Simulation summary

Crystal & Space group & Case & Functional & Remark & Result & expt. \\
\hline
O$_{6}$PbRu$_{2}$Sn & P4/mmm & - & MACE-MPA-0 (machine-learned potential) & - & bulk modulus K 173 GPa & - \\
SSe$_{3}$Zr$_{2}$ & - & isolated sheet & MS2 & doubtful & EA 5.24 eV & - \\
AuCu3-type Sn$_{3}$Th & - & -3% (001) biaxial strain & PET-MAD-S 1.6 (machine-learned potential) & - & volume 25.6 Å³ per atom & unstrained Sn3Th (Pm-3m): volume = 26.31 Å³/atom (diffraction) \\
beta-zinc pyrovanadate & C2/m & +1% (010) biaxial strain & DFT (PBEsol) & - & length of lattice vector a 6.502 Å; lattice parameter b 8.381 Å; lattice parameter c 5.033 Å; ρ$_{calc}$ 4.304 g/cm^3; average distance from each atom to its closest neighbor 1.767 Å; shortest Zn–neighbor distance in the first coordination shell 1.991 Å & - \\
AlIn$_{2}$P$_{2}$Sb & I$\bar{4}$m2 & +0.75% (001) biaxial strain & DFT (PBE) & - & length of lattice vector a 4.287 Å; lattice parameter c 17.89 Å; ρ$_{calc}$ 4.449 g/cm^3; average distance from each atom to its closest neighbor 2.562 Å; shortest Al–neighbor distance in the first coordination shell 2.457 Å; longest Al–X distance (X = first-shell neighbor) 2.457 Å & - \\
half-Heusler zirconium nickel tin & - & -2% (001) biaxial strain & DFT (PBEsol) & - & E$_{strain}$ 14.29 meV/atom; mean biaxial stress (tension positive) -6.284 GPa & - \\
Ta$_{2}$O$_{5}$ (tantalum pentoxide) & Cmmm & +3% uniaxial strain parallel to [001] & PET-OMat-S+D3(BJ) (machine-learned potential) & - & volume 14.4 Å³ per atom & unstrained Ta2O5 (Pmmm): volume = 12.73 Å³/atom (diffraction) \\
O$_{6}$Si$_{2}$Ti & C222 & at the lattice parameters of Si$_{2}$GeO$_{6}$ & r2SCAN meta-GGA & doubtful & conduction-band effective mass 3.58 m_0 & - \\
Cu$_{2}$Se$_{2}$Tl & I4/mmm & -1.2% (100) biaxial strain & PET-MAD-S 1.6 (machine-learned potential) & - & E$_{strain}$ 1.311 meV/atom; mean biaxial stress (tension positive) -0.833 GPa & - \\
As$_{2}$GaIn & Cm & +0.8% uniaxial strain parallel to [010] & DFT (PBEsol) & - & volume 25.4 Å³ per atom & - \\
Ga$_{3}$NSb$_{2}$ & Immm & - & rev-vdW-DF2 & - & calculated energy band gap 0.00 eV & - \\
Cd$_{3}$O$_{8}$Sn$_{3}$Zn$_{2}$ & P4mm & - & DFT-LDA & - & electronic density of states near the Fermi level (within about 0.4 eV) 0.191 states/eV per atom & - \\
N$_{8}$SiZr$_{5}$ & I$\bar{4}$ & - & DFT-LDA & - & ρ$_{calc}$ 5.566 g/cm^3; average distance from each atom to its closest neighbor 1.932 Å; length of lattice vector a 7.334 Å; lattice parameter c 6.614 Å; average nearest-neighbor distance at the 4-coordinate Zr site 2.107 Å & - \\
LaZrCoAu & Amm2 & - & DFT (PBEsol) & - & calculated energy band gap 0.00 eV & - \\
Br$_{4}$MgZn & Cmmm & - & SevenNet-0 (machine-learned potential) & - & E$_{f}$ -1.21 eV/atom & - \\
cubic pyrochlore calcium pyrotantalate & - & - & revPBE & - & directionally averaged hole effective mass (harmonic mean) 1.679 m_0 & - \\
half-Heusler PtSbSc & - & - & DFT (PBEsol) & - & wavenumber of the lowest-lying optical phonon at the Brillouin zone centre (negative if imaginary) 158.2 cm^-1 & - \\
VWS2Se2 & P-6m2 & - & DFT-LDA & - & magnetization M 0.00 μB/atom & - \\
1T-palladium ditelluride & - & at 3 gigapascals & PET-MAD-S 1.6 (machine-learned potential) & without LO-TO splitting & ω$_{max}$(Γ) 183 cm^-1 & - \\
IMn$_{2}$P & P$\bar{6}$m2 & - & HSEsol & not the ground state & calculated energy band gap 0.00 eV & - \\
SeTeW & P$\bar{6}$m2 & +0.75% (0001) biaxial strain & r2SCAN+D3(BJ) & - & volume 23.1 Å³ per atom & - \\
γ-silicon nitride & Fd$\bar{3}$m & -1% (001) biaxial strain & DFT (PBE) & - & wavenumber of the lowest-lying optical phonon at the Brillouin zone centre (negative if imaginary) 303.6 cm^-1; average high-frequency dielectric constant 5.254; n$_{∞}$ (orientational average) 2.292; birefringence n$_{∥}$ − n$_{⊥}$ relative to the optic axis 0.016 & unstrained Si3N4 (P63/m): electronic permittivity = 4; unstrained Si3N4 (amorphous, noncrystalline): refractive index = 2.066 (at 413.3 nm) \\
tetragonal BaTiO3 & P4mm & - & DFT (PBEsol) & - & volume 12.7 Å³ per atom & volume = 12.86 Å³/atom (diffraction) \\
TaTe$_{4}$W & - & isolated sheet, in-plane strain: -2%, biaxial & DFT (PBEsol) & - & calculated energy band gap 0.00 eV & - \\
InGa2AlO6 & Cm & -2% uniaxial strain along [001] & DFT-LDA & - & calculated energy band gap 1.92 eV & - \\
tetragonal tungsten disilicide & I4/mmm & - & DFT (PBE) & - & ρ$_{calc}$ 9.717 g/cm^3; average distance from each atom to its closest neighbor 2.612 Å; length of lattice vector a 3.229 Å; lattice parameter c 7.868 Å; minimum W–neighbor distance d$_{min}$ 2.628 Å & density = 9870 kg/m³ (C11b), a = 3.214, c = 7.83 Å (diffraction) \\
Br$_{4}$F$_{2}$Mg$_{3}$ & I4/mmm & - & DFT (PBE) & - & volume 26.2 Å³ per atom & - \\
CNa$_{4}$S$_{2}$Zn$_{2}$ & P4/mmm & - & DFT (PBE) & - & wavenumber of the lowest-lying optical phonon at the Brillouin zone centre (negative if imaginary) 51.51 cm^-1 & - \\
YLuO3 & P3m1 & - & DFT (PBE) & - & conduction-band effective mass 0.80 m_0 & - \\
AsGa$_{5}$P$_{4}$ & R3m & -0.8% uniaxial strain parallel to [1$\bar{1}$00] & DFT (PBEsol) & - & length of lattice vector a 3.856 Å; lattice parameter c 47.53 Å; ρ$_{calc}$ 4.433 g/cm^3; average distance from each atom to its closest neighbor 2.360 Å; shortest Ga–neighbor distance in the first coordination shell 2.350 Å; longest Ga–X distance (X = first-shell neighbor) 2.442 Å & - \\
Al$_{5}$N$_{2}$P$_{3}$ & R3m & - & MACE-MPA-0 (machine-learned potential) & - & C$_{44}$ 38.27 GPa & - \\
HfSi$_{6}$Ti$_{5}$ & Pmmm & at 20 gigapascals & DFT (PBEsol) & - & volume 13.1 Å³ per atom & - \\